1. Cd$_{5}$OTe$_{4}$ (space group I$\bar{4}$m2): r²SCANh computed smallest direct gap 1.344 eV
2. Pt$_{7}$Ti (space group P$\bar{6}$m2): r²SCAN bulk modulus 261 GPa
3. C$_{6}$H$_{11}$NO$_{5}$ (space group P1), P = 1 GPa: DD-PBE0 computed smallest direct gap 8.948 eV
4. Al$_{3}$As$_{3}$BSb (space group Amm2), uniaxially strained by -2% along [001]: r²SCANh computed smallest direct gap 1.491 eV
5. HfNiSi3 (space group P2/m), -0.8% biaxial strain in the (100) plane: r²SCAN longest distance from Ni to its first shell of neighbours 2.242 Å, strain normal to the (100) plane 0.555 %
6. PtSnU (space group P$\bar{6}$2m): BLYP+SOC net moment 0.73 μB/atom
7. C$_{4}$H$_{21}$NO$_{6}$ (space group P2$_{1}$/m), P = 1 GPa: rVV10 (remark: doubtful: two programs disagree under rVV10) volume 7.3 Å³/atom; vs measured: C4H21NO6 (P21/m) at ambient pressure: volume 8.44 Å³/atom (190 K, diffraction)
8. Co$_{5}$In$_{2}$Ni (space group R3m), +2% (10$\bar{1}$0) biaxial strain: GGA-PBEsol volume 13.3 Å³/atom
9. Cs3TaSe3Te (space group Cmc21), on the lattice of Rb3TaSe3Te: GGA-PBEsol computed band gap 2.00 eV
10. CaHfNb$_{2}$O$_{8}$ (space group I$\bar{4}$m2): r²SCAN energy of formation -3.18 eV/atom
11. AgCu6Ge (space group P-6m2): MS1 density of states within about 0.2 eV of the Fermi level 0.302 states/eV per atom
12. InNTi$_{2}$ MAX phase, +1.6% (10$\bar{1}$0) biaxial strain: GGA-PBEsol density of states within about 0.2 eV of the Fermi level 0.559 states/eV per atom, energy relative to the unstrained cell 6.401 meV/atom, mean in-plane stress, positive in tension 4.640 GPa
13. CdS$_{2}$Se$_{3}$Zn$_{4}$ (space group Imm2), -1% (100) biaxial strain: HSE volume 22.6 Å³/atom
14. Nb$_{3}$S$_{4}$Se$_{4}$Ti (space group P3m1), P = 3 GPa: rVV10 density of states within about 0.4 eV of the Fermi level 0.596 states/eV per atom, spin polarisation near the Fermi level -3.64 %, largest spin moment on one atom 0.278 μB
15. BiS$_{3}$ScSe$_{2}$Sn$_{2}$ (space group Cm): GGA-PBEsol density 5.409 g/cm³, mean distance to the nearest neighbour 2.655 Å, lattice constant a 12.71 Å, lattice constant b 5.649 Å, lattice constant c 8.958 Å, β of the conventional cell 134.6 °
16. MoTeSe (space group Pmn21): GGA-PBEsol density of states within about 0.2 eV of the Fermi level 0.334 states/eV per atom, shear modulus (Hill average) 82.06 GPa, Young's modulus (Hill average) 197.9 GPa, Poisson's ratio (Hill average) 0.206, longitudinal speed of sound in a polycrystal 5.250 km/s, transverse speed of sound in a polycrystal 3.195 km/s
17. CoHfInTi (space group P4mm): PET-OMat-S (machine-learned potential) volume 17.5 Å³/atom
18. PbS (space group I4/mmm): r²SCAN+rVV10 (remark: doubtful: two programs disagree under rev-vdW-DF2) bulk modulus 61 GPa; vs measured: PbS (Fm-3m): bulk modulus 58.6 GPa (295 K, Voigt-Reuss-Hill average of measured elastic constants)
19. HfRu5Al4 (space group P4/mmm), at 5 GPa: HSE density of states within about 0.2 eV of the Fermi level 0.420 states/eV per atom
20. CaNiAl3O7 (space group Cmme): PBE+U largest spin moment on one atom 2.140 μB
21. Ta2ReS3Se3 (space group Cm): rVV10 volume 20.7 Å³/atom
22. AuY$_{4}$Zn (space group P4/mmm), +1.2% (001) biaxial strain: GGA-PBEsol density of states within about 0.2 eV of the Fermi level 1.549 states/eV per atom, energy relative to the unstrained cell 1.959 meV/atom, mean in-plane stress, positive in tension 0.841 GPa
23. RuTa$_{6}$W$_{5}$ (space group Immm): MACE-MPA-0 (machine-learned potential) volume 16.9 Å³/atom
24. Mg$_{2}$Mo$_{4}$NiRh$_{5}$ (space group I4/mmm), +1% (001) biaxial strain: PET-OMat-S (machine-learned potential) energy relative to the unstrained cell 2.422 meV/atom, mean in-plane stress, positive in tension 2.577 GPa